Calculated properties

Within PBE, neutral V_Se in Cd3S2Se in P3m1 (24-atom cell, from the pure elements) is found to have a formation energy of 2.6 eV.

F_N (next to 6 Nb) in ordered Ta0.5Nb0.5N in P-6m2 (25% F) was studied in PBE, where its D(E) averaged from about 0.4 eV below to about 0.4 eV above E_F equals 0.349 states/eV per atom.

ordered KCl0.5I0.5 in R-3m was studied in LDA, where its unit cell dimension a equals 4.521 Å, its unit cell dimension c equals 22.40 Å, its mass density equals 3.022 g/cm³, its mean nearest-neighbor separation equals 3.147 Å and its shortest interatomic contact equals 3.079 Å.

Within vdW-DF-cx, a (101) slab of RuNiSi4 (about 13 Å thick ({111} on the underlying cubic axes)) is found to have a work function Φ of 5.1 eV.

A (101) slab of Cr2In in I4/mmm (8.6 Å film) was studied in r2SCAN+rVV10 (remark: doubtful: it includes the strain energy of another functional's geometry), where its specific surface energy equals 2.0 J/m².

The (010) surface of ZrP2 in Pnma (7.0 Å film) was studied in PBE (remark: doubtful), where its D(E) averaged from about 0.2 eV below to about 0.2 eV above E_F equals 0.248 states/eV per atom.

Within PBE, the (010) surface of Sc2AlN3 in Immm (4.5 Å film) is found to have an electron affinity χ of 2.6 eV.

KAgIn2Se2 in P-3m1 was studied in SevenNet-0 (machine-learned potential), where its C44 equals 11.84 GPa.

Within r2SCAN, B_C in a sheet of C (under +2% of biaxial strain in its plane, 12.5% B) (remark: doubtful) is found to have a work function Φ of 5.6 eV.

An isolated sheet of Ga6TeS2Se3 was studied in r2SCAN (remark: doubtful), where its electron affinity χ equals 3.6 eV.

A (100) slab of Y2AlSi2 in Immm (8.2 Å film) was studied in PET-OMAD-S (machine-learned potential), where its specific surface energy equals 1.4 J/m².

As substituting for Ge (site 2 of 4) in SnSi3Ge4 in R3m (6.25% As) was studied in PBE (remark: doubtful), where its D(E) averaged from about 0.4 eV below to about 0.4 eV above E_F equals 0.140 states/eV per atom.

Within r2SCAN, a (001) slab of NaCl-type NaBr (15.1 Å film) is found to have an electron affinity χ of 1.8 eV. When NaBr (Fm-3m) is measured, the electron affinity is 0.4 eV (experimental parameter quoted from the review by Poole et al.).

Within MACE-MPA-0 (machine-learned potential), Li2ZnGeO4 in C2/m is found to have a Hill shear modulus of 45.83 GPa and a Young's modulus E in the Hill approximation of 120.5 GPa.

Within MACE-MPA-0 (machine-learned potential), Y2ScSb3 in Immm is found to have a ΔE_f of -1.1 eV atom⁻¹.

Within SevenNet-0+D3(BJ) (machine-learned potential), Si substituting for P (site 3 of 5) in GaAl4P5 in Cm (1 in 15) is found to have a substitution energy E_sub of 1.7 eV.

Neutral V_Se in Sb2SSeI2 in P2_1/m (24-atom cell) was studied in PBE+D3(BJ), where its mean radial shift ⟨Δr⟩ of the defect's first neighbours (negative if inward) equals -0.199 Å and its maximum change in position of a host atom equals 0.549 Å.

Within revPBE, the (11-20) surface of RuCuAl4 in R-3m (6.2 Å film) is found to have a D(E) averaged from about 0.2 eV below to about 0.2 eV above E_F of 0.646 states/eV per atom.

Within r2SCAN, the (110) surface of NaNO2 in Imm2 (12.1 Å film) is found to have a computed band gap of 2.8 eV. In the lab, bulk NaNO2 (Imm2) shows an optical gap of 3.14 eV (293.15 K, optical absorption edge).

An isolated sheet of CdGeBr6 was studied in r2SCAN, where its computed band gap equals 1.9 eV.

Within MACE-MPA-0 (machine-learned potential), a (100) slab of GaAl2PAs2 in I-4m2 (6.0 Å film) is found to have a specific surface energy of 0.7 J/m².

CsCl-type GdZn was studied in SevenNet-l3i5 (machine-learned potential), where its atomic volume equals 24 A^3/atom. In the lab, it shows a volume of 23.68 Å³/atom (diffraction).

Within LDA, Nb_Ta in TaWS4 in P-6m2 (1 in 4) is found to have a D(E) averaged from about 0.4 eV below to about 0.4 eV above E_F of 0.337 states/eV per atom.

The (11-20) surface of Al2PAs in R3m (6.0 Å film) was studied in PBE, where its specific surface energy equals 0.8 J/m².